[DFT-PBEsol] monoclinic MnFe₂Pt₂Ni₅ (C2/m), neutral antisite Pt on the Ni sublattice (next to 4 Fe, 3 Mn, 4 Ni and 1 Pt), 30-atom host supercell: electronic DOS in a window of about ±0.4 eV centered on the Fermi energy = 1.003 states/eV per atom, spin polarization around the Fermi energy = -24.45 %, net spin magnetisation per cell = 38.01 μ_B, maximum local spin moment = 3.189 μ_B
[PET-OMat-S (machine-learned potential)] Sr3Au4Al2 (C2/m), Cu substituting for Au (3-fold site), 1 in 12: substitutional energy = 1.27 eV
[vdW-DF] Cu3PSe4 (Pmn21), B substituting for Cu (site 1 of 2), 1 in 12: calculated largest spacing between adjacent energy levels near the Fermi level = 0.252 eV, calculated highest occupied to lowest unoccupied eigenvalue gap = 0.147 eV [experiment: undoped Cu3PSe4 (Pmn21): band gap = 1.35 eV (optical band gap)]
[SevenNet-l3i5 (machine-learned potential)] YSc2Rh3 (P4/mmm), neutral Rh-on-Y antisite, 24-atom cell, from the pure elements: energy of formation = 1.47 eV
[DFT-PBEsol] monoclinic K₂PdTe₂ (C2/m): calculated largest spacing between adjacent energy levels near the Fermi level = 0.350 eV, calculated highest occupied to lowest unoccupied eigenvalue gap = 0.350 eV
[DFT (LDA)] rhombohedral MgSnO₃ (R3c), (112̄0) surface plane, slab thickness = 5.3 Å (remark: doubtful: it includes the strain energy of another functional's geometry): surface formation energy = 1.82 J/m²
[r²SCAN+rVV10+SOC] tetragonal CsAuC₂ (P4/mmm), (110) surface plane, slab thickness = 13.4 Å: surface formation energy = 0.21 J/m²
[hybrid DFT (HSE06)] Rh₅CoAl₄, thin film exposing the (110) face, ~8 Å thick, outermost Al replaced by Ni: electronic DOS in a window of about ±0.2 eV centered on the Fermi energy = 0.257 states/eV per atom, spin polarization around the Fermi energy = -42.58 %, maximum local spin moment = 2.500 μ_B
[DFT (r2SCAN)] orthorhombic Pt₃Ni₇ (Pmm2), (110) surface plane, slab thickness = 4.2 Å: surface formation energy = 1.90 J/m²
[PET-OMat-S (machine-learned potential)] tetragonal Ta₅Mo₄ (I4/mmm), (100) surface plane, slab thickness = 9.6 Å: surface formation energy = 3.25 J/m²
[DFT-PBEsol] tetragonal Sc₃Pd₁₂Sn (P4/mmm), neutral Pd monovacancy (site 4 of 5), 32-atom supercell, referenced to the pure elements: energy of formation = 1.83 eV
[r²SCAN+SOC] MgLaPd (P-62m), (10-10) surface, 13.2 Å film (remark: doubtful: it includes the strain energy of another functional's geometry): surface formation energy = 1.04 J/m²